First-principles data

Rb₂SeCl₄Br₂ [I4/mmm, no. 139] by BLYP -> mean atomic volume 35.0 Å³/atom
Sr₄As₂O [I4mm, no. 107] by r2SCAN -> mean atomic volume 27.5 Å³/atom
TaNb₅Te₆ [P6̄2m, no. 189] by r2SCAN -> mean atomic volume 21.6 Å³/atom
LaNi₂PN [Cmcm, no. 63] by LDA -> mean atomic volume 13.1 Å³/atom
ordered MgS₀.₅Se₀.₂₅Te₀.₂₅ [P4mm, no. 99] by SCAN+rVV10 -> mean atomic volume 20.6 Å³/atom
NaCuHgSiS₄ [I4̄, no. 82] by HSE06 -> mean atomic volume 21.7 Å³/atom
NbSiAs [P4/nmm] by HSE06 -> mean atomic volume 15.9 Å³/atom; vs experimental value: volume 16.04 Å³/atom (diffraction)
TiPdGe [F4̄3m, no. 216] by rev-vdW-DF2 -> mean atomic volume 17.6 Å³/atom; vs experimental value: TiPdGe (P-62m): volume 15.52 Å³/atom (293 K, diffraction)
Ir2CuTa [Fm-3m] by r2SCAN -> mean atomic volume 14.5 Å³/atom
WMo2STe3Se2 [Cm], +1.5% biaxial strain in the (001) plane by BEEF-vdW -> mean atomic volume 25.3 Å³/atom
TaCoNiCu [Pmmm, no. 47] by HSE06 (remark: doubtful: a missing or small moment may come from starting with too little spin, or none) -> mean atomic volume 12.3 Å³/atom
Sn₂GePb₅ [Pm, no. 6] by r2SCAN -> mean atomic volume 37.8 Å³/atom
TiNb₂N [P4/nmm, no. 129] by HSE06 -> mean atomic volume 13.9 Å³/atom
MoN₂ [P6₃/mmc, no. 194], +1.6% uniaxial strain along [1-100] by PBEsol -> mean atomic volume 9.4 Å³/atom
Nb₂CSi [Pmn2₁, no. 31] by LDA -> mean atomic volume 13.9 Å³/atom
CaPdAuP₂ [I4̄m2, no. 119] by HSE06 -> mean atomic volume 17.7 Å³/atom
ordered Zn₀.₅Cd₀.₅AsP [P1, no. 1] by PET-MAD-S 1.6 (machine-learned potential) -> mean atomic volume 22.0 Å³/atom
ordered Zn₀.₅Mg₀.₅Se₀.₂₅Te₀.₇₅ [R3m, no. 160], +1% uniaxial strain along [11-20] by r2SCAN -> mean atomic volume 29.4 Å³/atom
ScIrCoGa [F4̄3m, no. 216] by PBEsol -> mean atomic volume 13.9 Å³/atom
In3PtSn8 [Pm-3m] by PBEsol -> mean atomic volume 27.8 Å³/atom
CeCuAl₃ [Fmm2, no. 42] by PBEsol -> mean atomic volume 18.4 Å³/atom
ordered Ga₂.₅Al₀.₅NSb₂ [P3m1, no. 156] by PET-OMAD-S (machine-learned potential) -> mean atomic volume 22.4 Å³/atom
CeRuAsO [P4/nmm, no. 129] by PBEsol -> mean atomic volume 16.3 Å³/atom
tetragonal Rh₂CoSb by PBEsol -> mean atomic volume 14.2 Å³/atom
AlB2-type YB₂ by vdW-DF2 -> mean atomic volume 12.6 Å³/atom; vs experimental value: volume 11.98 Å³/atom (diffraction)
ordered Mg₀.₂₅Cd₀.₅Hg₀.₂₅Te [Pm, no. 6] by PBE0 -> mean atomic volume 34.9 Å³/atom
ordered chalcopyrite ZnSnP₂, +0.8% biaxial strain in the (100) plane by PET-OMat-S+D3(BJ) (machine-learned potential) -> mean atomic volume 22.5 Å³/atom
ordered Mg₀.₄Cd₀.₄Hg₀.₂Te [R3m, no. 160] by PET-MAD-S 1.6 (machine-learned potential) -> mean atomic volume 34.7 Å³/atom
Sr2Au2ZnSi5 [Amm2], -1% uniaxial strain along [100] by mBEEF -> mean atomic volume 19.4 Å³/atom
SiTeI [C2/m] by rVV10 (remark: doubtful: it relaxed to a cell whose proportions differ from the given one's by over 8%) -> mean atomic volume 35.5 Å³/atom
SrMgCd2Zn2 [P-3m1] by AM05 -> mean atomic volume 22.4 Å³/atom
Pt₃Cd [Pm3̄m, no. 221] by r2SCAN -> mean atomic volume 16.0 Å³/atom